Simulation summary

- tetragonal Cs3Hg2F7 (cesium mercury fluoride) (space group I4/mmm): DFT-r2SCAN volume 21 Å³ per atom
- hexagonal Nb2Mn3Ru intermetallic (space group P63/mmc): DFT-r2SCAN volume 15 Å³ per atom
- Cu3Fe2(SeO3)6 (space group P21/c): r2SCAN+U volume 13 Å³ per atom; vs measured: volume 13.42 Å³/atom (293 K, diffraction)
- gratonite (Pb9As4S15): r2SCAN+rVV10 volume 25 Å³ per atom; vs measured: volume 25.38 Å³/atom (diffraction)
- tetragonal LaRh2Al9 intermetallic (space group I41/amd): DFT-r2SCAN volume 17 Å³ per atom
- C6H4N4S3 (space group P21/c): r2SCAN+rVV10 volume 13 Å³ per atom; vs measured: volume 13.61 Å³/atom (150 K, diffraction)
- monoclinic Au6ZnSb (gold zinc antimonide) (space group C2/m): DFT-r2SCAN volume 19 Å³ per atom
- tetragonal Sc2TiSnC (scandium titanium tin carbide) (space group P4/mmm): DFT-r2SCAN volume 17 Å³ per atom
- orthorhombic Nd2US5 (neodymium uranium sulfide) (space group Pnma): DFT-r2SCAN volume 23 Å³ per atom
- tetragonal Pd6AgBi intermetallic (space group P4/mmm): DFT-r2SCAN volume 16 Å³ per atom
- monoclinic Pd3NiTiHf2As4 (space group Pm): DFT-r2SCAN volume 17 Å³ per atom
- orthorhombic NaV6O11 (sodium vanadium oxide) (space group Cmc21): r2SCAN+U volume 10 Å³ per atom
- orthorhombic Ti2Rh5P (titanium rhodium phosphide) (space group Pbam): DFT-r2SCAN volume 14 Å³ per atom
- cubic MgCuAgGa intermetallic (space group F-43m): DFT-r2SCAN volume 15 Å³ per atom
- orthorhombic CsYbInTe3 (cesium ytterbium indium telluride) (space group Cmcm): r2SCAN+rVV10 volume 38 Å³ per atom
- Rb6OI2Cl2 (space group C2/m): r2SCAN+rVV10 volume 41 Å³ per atom